Computed values

When orthorhombic Hf₂CoN [Cmcm] is calculated with HSEsol, the calculated band-gap energy is 0.0 eV.
We ran HSE12s on rhombohedral Nb₂W₅ [R3̄m] ((0001) biaxial strain, ε = +1%) and found that its calculated band-gap energy is 0.0 eV.
When hexagonal Ru₂Cu [P6̄m2] is calculated with PBEsol, the calculated band-gap energy is 0.0 eV.
When hexagonal strontium telluride [P6₃/mmc] is calculated with revPBE0, the calculated band-gap energy is 3.4 eV. As measured, SrTe (Fm-3m) has a smallest direct gap of 3.6 eV (optical spectroscopy).
We ran HSE06 on triclinic CsRb₃H₄Se₄ [P1] and found that its calculated band-gap energy is 3.6 eV.
We ran HSE06 on Cd3Hg2S5 [I-4m2] and found that its calculated band-gap energy is 1.3 eV.
We ran HSE06 on tetragonal MgCd₂S₂Se [I4̄m2] ((001) biaxial strain, ε = +1.6%) and found that its calculated band-gap energy is 2.4 eV.
When chalcopyrite magnesium silicon arsenide ((110) biaxial strain, ε = -3%) is calculated with PBEsol, the calculated band-gap energy is 0.8 eV. In the lab, unstrained MgSiAs2 (I-42d) shows a band gap of 1.83 eV.